DFT results

Compound	Symmetry	observed	Theory	Result
Yb2MgF6	P21/c	-	DFT-r2SCAN	magnetic moment 0.00 μB/atom
KSnAs	P63mc	band gap = 0.65 eV (powder, diffuse reflectance)	DD-r²SCANH with spin-orbit coupling	theoretical band gap 1.37 eV
MgS2	Pnma	-	DFT-r2SCAN	volume 19.9 Å³/atom
2H-LiNbSe2	-	-	r²SCAN, of the electrons alone	refractive index 3.569; birefringence 1.221
LaNiP	P63/mmc	-	DFT-r2SCAN	resistivity at 300 K 67.7 μΩ cm
Ag3TeI	Pmm2	-	r²SCAN+rVV10	density 6.58 g/cm³; energy above competing phases 108 meV/atom; cohesive energy 2.74 eV/atom
CaPbTi2O6	Cmc21	-	DFT-r2SCAN	magnetic moment 0.00 μB/atom
BaMg2Cd4	I4/mmm	-	r²SCAN+rVV10	theoretical band gap 0.00 eV
Y2Cl3	C2/m	-	r²SCAN's bands fitted to HSE06's (with spin-orbit coupling)	band gap of the bands used, in HSE06 with spin-orbit coupling, negative for an overlap 1.22 eV
LuNiIrB	P3212	-	DFT-r2SCAN	root-mean-square Fermi velocity 2.42 10⁵ m/s
Hf4Zr4N	P-3m1	-	DFT-r2SCAN	density 9.83 g/cm³; energy above competing phases 52 meV/atom; cohesive energy 6.32 eV/atom; states at Fermi level 0.73 per eV per atom
Cs2NaAsI6	Fm-3m	-	r²SCAN+rVV10	theoretical least direct gap 2.18 eV
RbB2F7	C2	-	DFT-HSE06	theoretical least direct gap 10.56 eV
Ba3Ga2Se6	C2/c	-	r²SCAN+rVV10	volume 30.0 Å³/atom
Sr2CdSi2O7	P-421m	-	DFT-r2SCAN	electron effective mass 0.47 m_e
CaPd2Ga2	I4/mmm	-	DFT-PBE	volume 19.3 Å³/atom
Y6PtI10	P-1	-	r²SCAN+rVV10	magnetic moment 0.00 μB/atom
LaO(ClO2)	Pcca	-	r²SCAN+rVV10	formation energy -1.95 eV/atom
Na4Be4AsP3	P-6m2	-	DFT-r2SCAN	formation energy -0.57 eV/atom
MnTlAs	P4/nmm	-	r²SCAN+rVV10	largest atomic moment 3.85 μB; magnetisation 0.00 T; lead of parallel spins over the best other order -346 meV per magnetic atom
KGe2SbTe4	R-3m	-	r²SCAN+rVV10	density 5.53 g/cm³; energy above competing phases 29 meV/atom; cohesive energy 3.05 eV/atom
hexagonal K3Bi	P63/mmc	-	r²SCAN with spin-orbit coupling	inversion energy by r2SCAN (negative if inverted) 0.10 eV
NaTc3O9	P-3m1	-	DFT-r2SCAN	magnetic moment 0.00 μB/atom
ZrCu2P2	P-3m1	-	DFT-r2SCAN	magnetic moment 0.00 μB/atom
TaS3	P-1	TaS3 (orthorhombic, C2221): band gap = 0.14 eV (Peierls (CDW) gap 2Δ, below the Peierls transition, resistivity); TaS3 (phase not stated): optical gap = 0.16 eV (charge density wave state, full gap 2Delta, optical conductivity)	DFT-HSE06	theoretical least direct gap 1.21 eV; theoretical band gap with spin-orbit coupling 0.91 eV
RbBiTi2O6	P4/mmm	-	r²SCAN+rVV10	lowest optical vibration 56 cm⁻¹; highest vibration at Γ, with the longitudinal shift 1009 cm⁻¹; total width of the hyperbolic ranges 452 cm⁻¹
AuGa8	I4/mmm	-	DFT-PBEsol	volume 17.4 Å³/atom
LaPdSiH	P4/nmm	-	DFT-r2SCAN	volume 17.3 Å³/atom
Pb3I2Cl4	P-3m1	-	DFT-HSE06	theoretical least direct gap 3.33 eV
RbKO	F-43m	-	DFT-PBEsol	formation energy -1.00 eV/atom
KNO	P-1	-	DFT-r2SCAN	formation energy -0.85 eV/atom
ReO3-type CaZrF6	-	-	DFT-r2SCAN	density 2.62 g/cm³; energy above competing phases 33 meV/atom; cohesive energy 5.74 eV/atom